First-principles data

crystal	space group	system	functional	remark	cell volume per atom [Å3/atom]	experiment
monoclinic NaGaAs (sodium gallium arsenide)	#12	-	r2SCAN	-	23	-
Sc6In2CN	P4/mmm	-	BLYP	-	19	-
rhombohedral intermetallic La4Zn3	#148	-	PBEsol	-	26	-
Fe4Pt3Mn	Pmmm	-	HSE06	doubtful: the cell isn't fully relaxed	14	-
AsS	P63/mmc	-	SCAN+rVV10	-	18	AsS (P21/c): volume = 24.90 Å³/atom (293 K, diffraction)
tetragonal intermetallic ScRuZn5	#123	(001) plane strained biaxially by -2.4%	r2SCAN+D3(BJ)-ATM	-	16	-
Mg2Zn3S2O3	P1	-	PBEsol	-	15	-
tetragonal CdTe (cadmium telluride)	#136	-	HSE06	-	37	CdTe (F-43m): volume = 34.01 Å³/atom (diffraction)
pyrite-type PtO2	-	-	PBEsol	-	10	-
Bi2S3	Pccn	+0.8% biaxial strain in the (001) plane	r2SCAN	-	30	unstrained Bi2S3 (Pnma): volume = 25.36 Å³/atom (diffraction)
orthorhombic Hg2 Mn3 Se4 Te1	#44	-	r2SCAN	-	28	-
orthorhombic C3 Mo1 Si2	#36	-	r2SCAN	-	11	-